Simulation summary

FeAuF6 [R-3], +0.8% biaxial strain in the (10-10) plane by DFT-r2SCAN -> V/N 13.8 Å³/atom
indium monotelluride [Fm-3m], -3% uniaxial strain along [111] by DFT-PBEsol -> V/N 29.0 Å³/atom [experimental value: unstrained InTe (Fm-3m): volume 29.22 Å³/atom (diffraction)]
KCaCO3F [P-6m2] by SevenNet-0 (machine-learned potential) -> V/N 14.9 Å³/atom [experimental value: volume 14.32 Å³/atom (293 K, diffraction)]
Rb3MoO3F3 [R3] by DFT-PBEsol -> V/N 18.8 Å³/atom
MgIrNiGa [I-4m2] by PET-OMat-S (machine-learned potential) -> V/N 13.8 Å³/atom
AgCuZnSiSe4 [I-4], -0.5% biaxial strain in the (100) plane by DFT-r2SCAN -> V/N 22.5 Å³/atom
CdZnSn2As4 [I-4], at 3 GPa by DFT-HSE06 -> V/N 25.7 Å³/atom
CaC6 [R-3m] by HSEsol -> V/N 10.2 Å³/atom
KAgGeCl6 [F-43m] by LDA+SOC -> V/N 21.8 Å³/atom
lithia [Fm-3m] by r2SCAN+D4 -> V/N 7.9 Å³/atom [experimental value: volume 8.23 Å³/atom (diffraction)]
CaTlInBr2Cl2 [Cm] by DFT-r2SCAN -> V/N 33.1 Å³/atom
L12 TiAl3 [Pm-3m] by EAM (force field) -> V/N 17.0 Å³/atom